First-principles data

At the PBE level, LuYO<sub>3</sub> [P3m1] (-0.5% [11-20] uniaxial strain) shows a V/N of 13 Å³/atom. According to rev-vdW-DF2, KGaCl<sub>2</sub>Br<sub>2</sub> [C2/m] has an average K-site bond length (10 nearest neighbors) of 3.456 Å. At the r²SCAN level, FeB-type titanium monosilicide shows a density of electronic states g(E) within roughly 0.2 eV on either side of the Fermi level of 0.259 states/eV per atom. According to PBE+D3(BJ), ordered Sn<sub>0.5</sub>Ge<sub>0.5</sub>Se<sub>2</sub> [P-3m1] (sheared by +1.5% between the [0001] and [1-100] axes) has a mean NN distance of 2.661 Å, a shortest Se–neighbor distance in the first coordination shell of 2.602 Å and a longest Se–neighbour distance in the first coordination sphere of 2.712 Å. At the vdW-DF2 level, PbZnSSe [P3m1] (-0.75% uniaxial strain along [1-100]) shows a calculated energy band gap of 0.3 eV. According to LDA, CdMgSSe [R3m] has a bulk modulus B of 59 GPa. According to r²SCAN, PZT 50/50 [P4mm] (remark: doubtful: it includes the strain energy of another functional's geometry) has a relative total energy (P4/mmm phase taken as zero) of -55.53 meV/atom. According to r²SCAN, Ga<sub>2</sub>ScAlO<sub>6</sub> [P1] (+1.5% biaxial strain parallel to (100)) has a V/N of 11 Å³/atom. At the HSE06@PBE level, SnCO<sub>4</sub> [C2/m] shows a calculated energy band gap of 3.2 eV. According to r²SCAN, AlB<sub>3</sub>N<sub>3</sub>P [Cm] (remark: doubtful: it includes the strain energy of another functional's geometry) has a heat of formation of -0.7 eV atom⁻¹. At the r²SCAN level, stannite-type CFTSe (+0.5% biaxial strain parallel to (001)) shows a magnetization M of 0.0 Bohr magnetons per atom. At the PET-OMat-S (machine-learned potential) level, Ti2TaNb3N6 [Cm] (+1.2% biaxial strain in the (100) plane) shows a V/N of 11 Å³/atom. According to PET-OMAD-S (machine-learned potential), MgAg3 [Cmmm] (remark: without LO-TO splitting) has a highest Γ-point phonon frequency of 236 cm^-1. According to WC, LaYRh<sub>6</sub>Al<sub>4</sub> [P6/mmm] (keeping the LaYRh<sub>6</sub>Sn<sub>4</sub> lattice) (remark: doubtful) has a density of electronic states g(E) within roughly 0.4 eV on either side of the Fermi level of 0.713 states/eV per atom. At the PBE level, MnFe2Co2Ni7 [Pmmm] (-3% biaxial strain in the (001) plane, other dimensions held) (remark: doubtful) shows a ΔE vs. the undeformed cell of 28.35 meV/atom. According to PBE, copper chromium disulfide [P-3m1] has a largest atomic spin magnetic moment of 2.705 Bohr magnetons. As measured, CuCrS2 (R3m) has an ordered moment of 2.37 μB (for Cr, by neutron diffraction).